With r2SCAN+rVV10, we obtain for BiSc₂F₃ (P4mm, No. 99) (remark: without spin-orbit coupling) a computed band gap of 0.0 eV.
Calculations on Fe₃GaO₆ (Pna2₁, No. 33) (transition: Curie) with HSE06 fit to orders yield a mean-field Curie temperature by the fit to orders in HSE06 of 644 K, a Curie-Weiss temperature by the fit to orders in HSE06 of -699 K, a magnon bandwidth by the fit to orders in HSE06 of 92 meV and a spin-wave stiffness by the fit to orders in HSE06 of 180 meV Å².
Calculations on MgInN (P3̄m1, No. 164) with r²SCAN yield a volume of 16 Å³/atom.
Calculations on GeAs2S5 (Cc) (no spin) with r2SCAN+rVV10 yield a volume of 25 Å³/atom.
Calculations on LaHfO (P4/nmm, No. 129) with r²SCAN yield a net magnetic moment of 0.0 μB/atom.
With r²SCAN, we obtain for K₈SrCaW₄ReO₂₀(AsO₄) (P1, No. 1) a density of 4.01 g/cm³, an energy above competing phases of 34 meV/atom and a cohesive energy of 5.38 eV/atom.
Calculations on BiCuSe₂ (P3m1, No. 156) with r2SCAN+rVV10 yield a bulk modulus of 67 GPa.
With r2SCAN+rVV10, we obtain for Be₄P₂S (I4̄m2, No. 119) a shear modulus of 78 GPa and a Young's modulus of 184 GPa.
Calculations on the (11-20) surface of Cs7Sn7SbSe12 (R3) with r2SCAN+rVV10 yield a surface energy of 0.2 J/m2.
With r²SCAN, we obtain for CaMn₃Ge (Cm, No. 8) (remark: the magnetic order is undecided) a largest atomic moment of 3.89 μB, a magnetisation of 0.00 T, a size of the spin polarisation at Fermi level of 0.00 % and a lead of parallel spins over the best other order of -178 meV per magnetic atom.
With r²SCAN, we obtain for InRhTiO₅ (P1̄, No. 2) a formation energy of -2.1 eV/atom.
With r²SCAN, we obtain for Sc3O5 (P-1) a computed least direct gap of 3.75 eV.
With r2SCAN+rVV10, we obtain for GeAs₂Se₅ (P2, No. 3) a formation energy of -0.1 eV/atom.
With the RPA on formation and cohesion (on r2SCAN's orbitals), we obtain for SbB₃O₆ (C2, No. 5) a formation energy by the RPA of -2.31 eV per atom and a cohesive energy by the RPA of 5.74 eV per atom.
Calculations on Nb3Fe8Zn (P3m1) with r²SCAN yield a volume of 13 Å³/atom.
Calculations on calcium titanate (CaTiO₃) (R3c, No. 161) with r²SCAN yield a bulk modulus of 150 GPa. When CaTiO3 (orthorhombic perovskite, Pnma) is measured, the bulk modulus is 170.9 GPa (single crystal, single-crystal XRD equation of state).